Task: estimate the r2SCAN result for orthorhombic Bi3 Ca1 in Pmma.
Answer: mass density 8.67 g cm⁻³, E_compound − E_competing phases 96 meV per atom, cohesive energy per atom 2.61 eV per atom and density of states at the Fermi level 0.47 per eV per atom

Q: What does r2SCAN give for cubic beryllium fluoride (BeF2) in I-43m?
A: The mass density is 1.63 g cm⁻³, the E_compound − E_competing phases is 15 meV per atom and the cohesive energy per atom is 5.34 eV per atom.
Measurements on BeF2 (amorphous) find a density of 1.986 g/cm³ (298 K). Measurements on BeF2 (phase not stated) find a cohesive energy of 5.13 eV per atom (heats of formation).

Task: estimate the r2SCAN result for rhombohedral B1 Ir1 Pt7 Rh1 in R3m.
Answer: cell volume per atom 14.2 Å3/atom

Q: What does HSE06 give for HfZrI6 in P31m?
A: The computed minimum direct band gap is 1.10 eV, the mass density is 4.64 g cm⁻³ and the E_compound − E_competing phases is -2 meV per atom.

Q: What does r²SCAN+D4 give for monoclinic tetraphosphorus hexasulfide (P4S6) in P21/m?
A: The relative mass taken up as O2 in the first step is 7.2 %.

Q: What does r2SCAN give for tetragonal Ag1 F6 Hg1 Rb2 in I4/m?
A: The cell volume per atom is 17.8 Å3/atom.

Task: estimate the HSE06 result for tetragonal Cl4 Cs2 Mo1 in P4/mmm.
Answer: computed bandgap energy 3.12 eV

Task: estimate the r²SCAN+rVV10 result for cubic elpasolite Rb2NaLuF6.
Answer: mass density 4.87 g cm⁻³, E_compound − E_competing phases -10 meV per atom and cohesive energy per atom 4.86 eV per atom

Task: estimate the r²SCAN+rVV10 result for tetragonal Be1 Hf5 Te2 in I4/mcm.
Answer: mass density 12.19 g cm⁻³, E_compound − E_competing phases 34 meV per atom, cohesive energy per atom 5.74 eV per atom and density of states at the Fermi level 0.47 per eV per atom

Task: estimate the r²SCAN+rVV10 result for trigonal I3 La3 N1 in P-31m.
Answer: mass density 5.87 g cm⁻³, cohesive energy per atom 4.59 eV per atom and density of states at the Fermi level 0.326 per eV per atom

Task: estimate the PBE result for orthorhombic F6 In1 Nd1 in Imma.
Answer: cell volume per atom 26.3 Å3/atom

Task: estimate the r²SCAN+rVV10 result for trigonal cesium tellurium iodide (Cs2TeI6) in P-3m1.
Answer: formation energy -0.92 eV per atom

Q: What does PBE give for hexagonal B1 Ir2 Sm1 in P6222?
A: The cell volume per atom is 16.3 Å3/atom.

Task: estimate the r2SCAN result for CoS in P42/mnm.
Answer: cell volume per atom 18.5 Å3/atom
Experimentally, CoS (P63/mmc) has a volume of 12.66 Å³/atom (diffraction).

Q: What does r2SCAN give for CaMgFeF6 in P312?
A: The mass density is 3.34 g cm⁻³, the E_compound − E_competing phases is 39 meV per atom and the cohesive energy per atom is 4.97 eV per atom.

Q: What does r2SCAN give for LiCuTe in P4/nmm?
A: The cell volume per atom is 19.1 Å3/atom.